Computed values

Crystal, Symmetry, Case, Method, Result, expt.
ScF3, Pm-3m, -2% uniaxial strain along [110], MACE-MPA-0 (machine-learned potential), cell volume per atom 17 Å³/atom, "unstrained ScF3 (Pm-3m): volume 16.15 Å³/atom (300 K, diffraction)"
InGa6As5Bi2, Imm2, "+2.25% biaxial strain in the (001) plane, other dimensions held", r²SCAN, calculated band gap 0.0 eV, -